SnSiS2Te2 (space group Pm); SevenNet-0 (machine-learned potential) (remark: doubtful: it includes the strain energy of another functional's geometry); enthalpy of formation: -0.22 eV per atom
ordered InP0.5Sb0.5 (space group P-4m2, no. 115); GGA-PBE; enthalpy of formation: -0.14 eV per atom
CdTiCl6 (space group R-3m, no. 166); PET-OMat-S (machine-learned potential) (remark: doubtful: it includes the strain energy of another functional's geometry); enthalpy of formation: -1.51 eV per atom
ordered Sn0.5Ge0.5 (space group P63mc, no. 186); GGA-PBE (remark: doubtful: it includes the strain energy of another functional's geometry); enthalpy of formation: 0.06 eV per atom
LiMnAsO5 (space group P-1); PBE+U; enthalpy of formation: -1.88 eV per atom
Cs3FBr2 (space group P-6m2, no. 187); GGA-PBE; enthalpy of formation: -2.05 eV per atom
TaMnCoAl (space group F-43m, no. 216); RPBE; enthalpy of formation: -0.38 eV per atom
NbMoO5 (space group Amm2, no. 38); GGA-PBE; enthalpy of formation: -2.26 eV per atom
V2Mn3CoGa2 (space group R3m, no. 160); revTPSS (remark: doubtful: it includes the strain energy of another functional's geometry); enthalpy of formation: -0.34 eV per atom
Sb3TeSe2 (space group P-3m1, no. 164); PBE+D3(BJ); enthalpy of formation: -0.17 eV per atom
MnSb4 (space group C2/m, no. 12); PET-OMat-S (machine-learned potential); enthalpy of formation: 0.06 eV per atom
SbBiSeTe2 (space group R3m, no. 160); PBEsol+D3(BJ) (remark: doubtful: it includes the strain energy of another functional's geometry); enthalpy of formation: -0.21 eV per atom
rock-salt RbBr (space group Fm-3m, no. 225); r²SCAN; enthalpy of formation: -2.09 eV per atom; vs lab value: formation enthalpy = -95.82 kcal/mol, or -2.078 eV/atom (298 K)
BaCaTi2O6 (space group P4/mmm); SevenNet-l3i5 (machine-learned potential); enthalpy of formation: -3.08 eV per atom
ordered PbS0.2Te0.8 (space group I4/mmm, no. 139); revPBE (remark: doubtful: it includes the strain energy of another functional's geometry); enthalpy of formation: -0.46 eV per atom
MoReP2Br2 (space group P-6m2); PBE+D3(BJ); enthalpy of formation: -0.08 eV per atom
Ti2N2Se (space group Cmc21, no. 36); GGA-PBE (remark: doubtful: it includes the strain energy of another functional's geometry); enthalpy of formation: -1.15 eV per atom
SrCaTiSnO6 (space group P4mm); GGA-PBE (remark: doubtful: it includes the strain energy of another functional's geometry); enthalpy of formation: -2.59 eV per atom
ordered Ge0.5Sn0.5HfC (space group Imm2, no. 44); GGA-PBE (remark: doubtful: it includes the strain energy of another functional's geometry); enthalpy of formation: 0.08 eV per atom
ordered K0.5Li0.5TaO3 (space group R3m, no. 160); LAK (remark: doubtful: it includes the strain energy of another functional's geometry); enthalpy of formation: -2.56 eV per atom
NbCo2 (space group Fd-3m, no. 227); r²SCAN; enthalpy of formation: 0.00 eV per atom; vs lab value: formation enthalpy = -13.7 kcal/mol, or -0.198 eV/atom (298 K)
NbPtSe2Te2 (space group P2/m, no. 10); GGA-PBE (remark: doubtful: it includes the strain energy of another functional's geometry); enthalpy of formation: -0.31 eV per atom
Ho3Co3Ge4 (space group I-43d); GGA-PBE; enthalpy of formation: -0.48 eV per atom
Zr2Cu (space group I4/mcm); DFT-LDA (remark: doubtful: it includes the strain energy of another functional's geometry); enthalpy of formation: -0.13 eV per atom; vs lab value: Zr2Cu (I4/mmm): formation enthalpy = -32.85 kJ/mol (high-temperature calorimetry)